According to PET-OMAD-S (machine-learned potential), a (10-10)-oriented surface of trigonal LiSbTe2 [P-3m1, trigonal] (7.4-Å-thick slab) has a surface energy σ of 0.22 J/m^2.
At the HSE06@PBE level, a film with its surfaces parallel to the (0001) planes of Si3N4 (thickness ≈ 7 Å, As substituted for the outermost N) shows a theoretical smallest direct gap of 2.049 eV.
According to DFT-PBEsol, trigonal Pt3TeSe5 [P3m1, trigonal] (remark: doubtful: the average over energy may be far from the value at the Fermi level itself, and can even change the other way) has an electronic DOS in a window of about ±0.4 eV centered on the Fermi energy of 0.289 states/eV per atom.
According to WC, monoclinic YScGa4N6 [Cm, monoclinic] (remark: doubtful: it includes the strain energy of another functional's geometry) has an enthalpy of formation of -0.85 eV per atom.
At the DFT-PBEsol level, a sheet of Al4TeSeS2 (remark: doubtful) shows an electron affinity (EA) of 4.10 eV.
At the rev-vdW-DF2 level, a 2D sheet of 3R-WS2 (3 ML) shows an energy of cleavage of 0.43 J/m^2.
At the DFT-r2SCAN level, a (11-20)-oriented surface of trigonal GaAlNAs [P3m1, trigonal] (10.8-Å-thick slab) shows a surface energy σ of -0.03 J/m^2.
At the DFT-r2SCAN level, monoclinic ordered Zr0.5Ti0.5SiGe [P2, monoclinic] shows a mean atomic volume of 16.2 Å^3/atom.
According to DFT-HSE06, orthorhombic ordered ZrGe0.5Si0.5O4 [Imm2, orthorhombic] has a theoretical bandgap energy of 4.12 eV.
At the DFT-PBEsol level, a neutral Mo vacancy (site 2 of 2) in MoP [P63/mmc] (32-atom cell, Mo-rich) shows a formation enthalpy of 1.75 eV.
According to DFT-PBE, the (010) surface of PdNiGeSi [Pmn21] (11.4 Å film) has a work function Φ of 4.70 eV.
At the MACE-MPA-0+D3(BJ) (machine-learned potential) level, rhombohedral Ca3AsPO8 [R3m, rhombohedral] (remark: doubtful: the cell and its end members may not have kept one structure) shows an energy relative to the composition-weighted average of Ca3P2O8 and Ca3As2O8 in their R-3m forms of 6.995 meV atom⁻¹.
At the DFT (LDA) level, a (100)-oriented surface of tetragonal YNi2Ge2 [I4/mmm, tetragonal] (6.1-Å-thick slab) (remark: doubtful: it includes the strain energy of another functional's geometry) shows a surface energy σ of 1.98 J/m^2.
According to DFT-PBEsol, a (11-20)-oriented surface of trigonal LuF3 [P-3m1, trigonal] (5.8-Å-thick slab) has an ionization potential (IP) of 8.29 eV.
At the DFT-PBEsol level, a film with its surfaces parallel to the (111) planes of W (thickness ≈ 7 Å, Ti substituted for the outermost W) shows an electronic DOS in a window of about ±0.2 eV centered on the Fermi energy of 1.149 states/eV per atom.
According to DFT-PBE, monoclinic ordered Hf0.5Ti0.5Si [P21/m, monoclinic] has a mean atomic volume of 16.2 Å^3/atom.
According to PBE+D3(BJ), hexagonal ordered In0.5Ga0.5S [P-6m2, hexagonal] has an a-axis lattice constant of 3.727 Å and a unit-cell parameter c of 15.84 Å.
According to r²SCAN+D3(BJ)-ATM, monoclinic Pt3S2Se4 [C2/m, monoclinic] (remark: doubtful: it relaxed to a cell whose proportions differ from the given one's by over 8%) has a mean atomic volume of 20.9 Å^3/atom.
At the DFT-PBEsol level, C15 EuPd2 (remark: doubtful) shows an electronic DOS in a window of about ±0.4 eV centered on the Fermi energy of 1.449 states/eV per atom and a spin polarisation of the electronic states near the Fermi level of 69.28 %.
At the RPBE level, monoclinic SnPbSi4C5Ge [Cm, monoclinic] (remark: doubtful: it includes the strain energy of another functional's geometry) shows an enthalpy of formation of 0.54 eV per atom.
According to optB88-vdW, a neutral Au vacancy defect (Vac_Au) in tetragonal AuIn4 [I4/mmm, tetragonal] (cell size N_atoms = 25) has an electronic DOS in a window of about ±0.4 eV centered on the Fermi energy of 0.420 states/eV per atom.
According to DFT-PBEsol, orthorhombic ordered Zr0.5Ti0.5C [Pmmn, orthorhombic] has an electronic DOS in a window of about ±0.2 eV centered on the Fermi energy of 0.151 states/eV per atom.
At the DFT-PBE level, a neutral Cr-on-Nb antisite in C15 NbCr2 [Fd-3m] (24-atom cell) shows an average outward breathing displacement of the defect's nearest neighbours of -0.026 Å and a largest host-atom relaxation distance of 0.049 Å.
According to DFT-PBEsol, a (11-20)-oriented surface of rhombohedral ZnInAlO4 [R3m, rhombohedral] (6.6-Å-thick slab) (remark: doubtful: it includes the strain energy of another functional's geometry) has a surface energy σ of 1.35 J/m^2.
At the DFT (LDA) level, monoclinic NaGeSiN3 [Cm, monoclinic] shows an electron effective mass of 0.42 m₀.
According to HSE06@PBE, a (11-20)-oriented surface of trigonal B2NP [P3m1, trigonal] (4.3-Å-thick slab) has a theoretical smallest direct gap of 1.581 eV.
At the MACE-MPA-0 (machine-learned potential) level, a (100)-oriented surface of α-cristobalite-like CO2 (8.2-Å-thick slab) shows a surface energy σ of -0.61 J/m^2.
At the vdW-DF-cx level, trigonal RbK2AgCr2O8 [P-3m1, trigonal] shows an enthalpy of formation of -1.99 eV per atom.
According to HSE06@PBE, rhombohedral ordered AgCl0.5Br0.5 [R-3m, rhombohedral] has a theoretical bandgap energy of 2.08 eV.
According to DFT-PBEsol, TiSn3O8 [P3m1] has a highest zone-center phonon frequency of the computed cell of 970.5 cm^-1.
According to DFT (LDA), neutral N at an interstitial site (N_i) in fcc Ag (cell size N_atoms = 27) has an electronic DOS in a window of about ±0.4 eV centered on the Fermi energy of 0.270 states/eV per atom.
In experiments on BP (F-43m), the smallest direct gap is 4.25 eV (film, photo- and electroreflectance). At the DFT-HSE06 level, BP [P63/mmc] shows a theoretical smallest direct gap of 0.491 eV.